DFT results

## Cd4SSe2Te [Pm]
DFT-PBE results
unit-cell edge length a: 7.182 Å
b-axis length: 4.400 Å
cell length c: 7.616 Å

## NbNiSi [F-43m], Ta replacing Nb, 1 of 8 replaced
DFT-PBEsol results
unit-cell edge length a: 5.614 Å
average bond length at the dopant site (4 nearest neighbors): 2.395 Å
change in average atomic volume: -0.040 %

## Ca3BN3 [P4/mmm]
DFT-PBE results
unit-cell edge length a: 3.571 Å
cell length c: 8.167 Å
measured: a = 3.549, c = 8.214 Å (diffraction)

## LaYAl4 [F-43m], Zr replacing La, 1 of 4 replaced
DFT-PBE results
unit-cell edge length a: 7.941 Å
average bond length at the dopant site (16 nearest neighbors): 3.272 Å
change in average atomic volume: -2.988 %

## CdTiO3 [R3c]
DFT-PBEsol results
unit-cell edge length a: 5.346 Å
cell length c: 13.62 Å
ρ: 6.153 g cm⁻³
average nearest-neighbor distance ⟨dNN⟩: 1.942 Å
avg. distance from Cd to its 6 NNs: 2.352 Å
measured: CdTiO3 (perovskite type, Pnma): density = 6.33 g/cm³ (X-ray cell volume)

## W2S3Se [P2/m]
PBE+D3(BJ) results
unit-cell edge length a: 5.508 Å
b-axis length: 3.184 Å
cell length c: 12.32 Å
ρ: 8.345 g cm⁻³
average nearest-neighbor distance ⟨dNN⟩: 2.426 Å
β (conventional cell): 90.49 deg

## Ta2WMoC4 [Amm2]
DFT-r2SCAN results
unit-cell edge length a: 2.972 Å
b-axis length: 5.703 Å
cell length c: 10.31 Å

## Si9C [R3m], N replacing C, 1 of 4 replaced
DFT-PBEsol results
unit-cell edge length a: 3.744 Å
cell length c: 45.53 Å
mean dopant–nearest-neighbour distance: 1.679 Å
change in average atomic volume: 1.931 %

## InGaAs2 [P3m1]
DFT-r2SCAN results
unit-cell edge length a: 4.151 Å
cell length c: 13.72 Å

## ScCd3 [P63/mmc]
DFT-PBE results
unit-cell edge length a: 6.397 Å
cell length c: 4.903 Å
measured: a = 6.33, c = 4.853 Å (diffraction)

## zinc(II) selenide [Imm2], P replacing Se, 1-in-16 doping, with -0.75% equibiaxial strain parallel to (110)
DFT-PBEsol results
unit-cell edge length a: 3.957 Å
b-axis length: 3.990 Å
cell length c: 5.596 Å
average bond length at the dopant site (4 nearest neighbors): 2.290 Å
change in average atomic volume: -0.501 %

## HfWC [P3m1]
DFT-r2SCAN results
unit-cell edge length a: 3.110 Å
cell length c: 5.006 Å

## Ga2Al3 [C2/m], Zn replacing Ga, 1 of 12 replaced
DFT-PBE results
unit-cell edge length a: 9.418 Å
b-axis length: 2.916 Å
cell length c: 7.188 Å
average bond length at the dopant site (12 nearest neighbors): 2.880 Å
change in average atomic volume: -0.739 %

## orthorhombic magnesium silicon nitride [Pna21], Li replacing Mg, 1 of 8 replaced
DFT-PBE results
unit-cell edge length a: 5.312 Å
b-axis length: 6.497 Å
cell length c: 5.015 Å
average bond length at the dopant site (4 nearest neighbors): 2.140 Å
change in average atomic volume: -0.144 %

## WSSe [Cm]
PBE+D3(BJ) results
unit-cell edge length a: 25.57 Å
b-axis length: 3.215 Å
cell length c: 5.564 Å
ρ: 8.777 g cm⁻³
average nearest-neighbor distance ⟨dNN⟩: 2.449 Å
β (conventional cell): 102.6 deg

## Cd3ZnS4 [P3m1], P replacing S (site 1 of 4), with 25% phosphorus and -2.4% equibiaxial strain parallel to (0001) in the ordered crystal's frame
DFT (LDA) results
unit-cell edge length a: 3.874 Å
cell length c: 13.66 Å
average bond length at the dopant site (4 nearest neighbors): 2.454 Å
change in average atomic volume: 1.314 %

## TiNbGe4 [C2], Sc replacing Ti, 1 of 5 replaced
DFT-PBE results
unit-cell edge length a: 3.728 Å
b-axis length: 14.46 Å
cell length c: 3.752 Å
average bond length at the dopant site (10 nearest neighbors): 2.839 Å
change in average atomic volume: 1.074 %

## In2AlN3 [P3m1]
DFT-PBEsol results
unit-cell edge length a: 3.393 Å
cell length c: 16.59 Å

## InAlPSb [P3m1]
DFT-PBEsol results
unit-cell edge length a: 4.238 Å
cell length c: 6.953 Å
ρ: 4.521 g cm⁻³
average nearest-neighbor distance ⟨dNN⟩: 2.489 Å
min. internuclear distance: 2.376 Å

## TiSnSSe3 [Cm]
PBE+D3(BJ) results
unit-cell edge length a: 13.38 Å
b-axis length: 3.577 Å
cell length c: 6.538 Å
ρ: 5.274 g cm⁻³
average nearest-neighbor distance ⟨dNN⟩: 2.547 Å
β (conventional cell): 118.8 deg

## alpha-yttrium trialuminide, Ga replacing Al, 1 of 18 replaced
DFT-PBEsol results
unit-cell edge length a: 6.221 Å
cell length c: 4.570 Å
average bond length at the dopant site (12 nearest neighbors): 2.993 Å
change in average atomic volume: -0.172 %

## TaWO4 [P-6m2], Sb substituting for Ta, 1 in 4
rVV10 results
unit-cell edge length a: 2.972 Å
cell length c: 9.807 Å
average bond length at the dopant site (6 nearest neighbors): 2.318 Å
change in average atomic volume: 2.868 %

## TiWS4 [Cm]
r²SCAN+D3(BJ) results
unit-cell edge length a: 5.616 Å
b-axis length: 3.241 Å
cell length c: 12.24 Å
ρ: 5.428 g cm⁻³
average nearest-neighbor distance ⟨dNN⟩: 2.413 Å
avg. distance from W to its 6 NNs: 2.420 Å

## MgZnO2 [P-6m2], Cl replacing O (next to 3 Mg and 2 Zn), 1 of 16 replaced
DFT-PBE results
unit-cell edge length a: 3.569 Å
cell length c: 4.437 Å
average bond length at the dopant site (5 nearest neighbors): 2.373 Å
change in average atomic volume: 5.668 %